Simulation summary

compound & space group & case & theory & remark & result & experiment \\
\hline
B$_4$P$_3$As & P3m1 & - & WC & - & computed energy gap 0.83 eV & - \\
6R-TaSe$_2$ & R3m & at 3 GPa & rVV10 & - & computed energy gap 0.00 eV & TaSe2 (2H, P63/mmc) at ambient pressure: band gap = 0 eV (a metal, no gap) \\
C$_5$H$_6$O$_2$ & P2$_1$/c & at 1.5 GPa & BEEF-vdW & - & V/N 8.8 Å3/atom & C5H6O2 (P21/c) at ambient pressure: volume = 9.14 Å³/atom (163 K, diffraction) \\
Ga$_5$B$_2$P$_4$Sb$_3$ & R3m & - & PBEsol & - & V/N 20.6 Å3/atom & - \\
V$_2$W$_4$C$_3$N$_3$ & P3m1 & - & PBEsol & without LO-TO splitting & highest Γ-point phonon frequency 736 cm⁻¹ & - \\
Mg$_2$Zn$_3$Te$_5$ & Imm2 & - & SevenNet-0+D3(BJ) (machine-learned potential) & - & V/N 30.0 Å3/atom & - \\
Ca2NiN2 & I4/mmm & - & mBJ & - & total magnetic moment per atom 0.00 Bohr magnetons per atom & - \\
MgAg2SiTe3S & P1 & - & PET-OMat-S (machine-learned potential) & - & isotropic shear modulus μ (Hill approximation) 13.23 GPa; Young's modulus E in the Hill approximation 35.59 GPa; ν$_{VRH}$ 0.345; longitudinal acoustic velocity (polycrystalline average) 3.391 km/s; transverse sound velocity v$_t$ of the polycrystalline aggregate 1.650 km/s; θ$_D$^el 179.3 K & - \\
NiAs-type NbS & P63/mmc & started as NiAs type & PBEsol & - & E$_{form}$ -1.11 eV atom⁻¹ & - \\
Ga$_4$N$_2$PAs & Cm & [010]–[100] shear strain: +1.12% & r2SCAN & - & nearest-neighbor distance averaged over all atoms 2.079 angstrom; d$_{min}$(Ga–first shell) 1.955 angstrom; longest Ga bond length in the first coordination shell 2.388 angstrom & - \\
Sn$_2$GeSi$_5$ & Amm2 & - & HSE06 & - & a-axis lattice constant 4.055 angstrom; cell parameter along the b axis 8.109 angstrom; c 11.55 angstrom; calculated density 3.938 g cm⁻³; nearest-neighbor distance averaged over all atoms 2.446 angstrom & - \\
Pt$_2$Ga$_5$ & R$\bar{3}$m & - & PBEsol & without LO-TO splitting & highest Γ-point phonon frequency 249 cm⁻¹ & - \\
Mg$_2$MnAs$_2$O$_8$ & P$\bar{1}$ & - & r2SCAN & - & total magnetic moment per atom 0.38 Bohr magnetons per atom & - \\
CTe$_2$ & P4$_2$/mnm & - & HSE06 & - & computed energy gap 1.12 eV & - \\
Cr2RuPt & Pmmm & - & r2SCAN & - & V/N 12.9 Å3/atom & - \\
Nb2CoIrPd8 & P-4m2 & - & r2SCAN & - & calculated density 11.37 g cm⁻³; nearest-neighbor distance averaged over all atoms 2.662 angstrom; a-axis lattice constant 5.093 angstrom; c 7.252 angstrom; ⟨d⟩ from the Pd site to its 6 NNs 2.552 angstrom & - \\
NbCo2 & P63/mmc & +1.6% biaxial strain in the (0001) plane & r2SCAN & - & total magnetic moment per atom 1.06 Bohr magnetons per atom & - \\
Cs$_2$SbF$_6$ & Fm$\bar{3}$m & - & SevenNet-0 (machine-learned potential) & - & E$_{form}$ -2.57 eV atom⁻¹ & - \\
BaPb6 & Cmcm & - & r2SCAN & - & DOS within ~0.4 eV of E$_F$ 0.445 states/eV per atom & - \\
Li$_2$O & P4$_2$/mnm & - & HSE06 & - & computed E$_g$^dir 5.243 eV & - \\
TiMo$_3$S$_4$Se$_4$ & P3m1 & - & HSE06+D3(BJ) & doubtful: it includes the strain energy of another functional's geometry & E$_{form}$ -0.97 eV atom⁻¹ & - \\
WSn$_3$Se$_8$ & P2/m & - & rev-vdW-DF2 & - & DOS within ~0.4 eV of E$_F$ 0.313 states/eV per atom & - \\
SnGe$_8$Si$_3$ & P3m1 & - & PBEsol & - & V/N 22.9 Å3/atom & - \\
CdZr$_3$O & Cmcm & in the MgZr$_3$O lattice & r2SCAN & - & computed energy gap 0.00 eV & - \\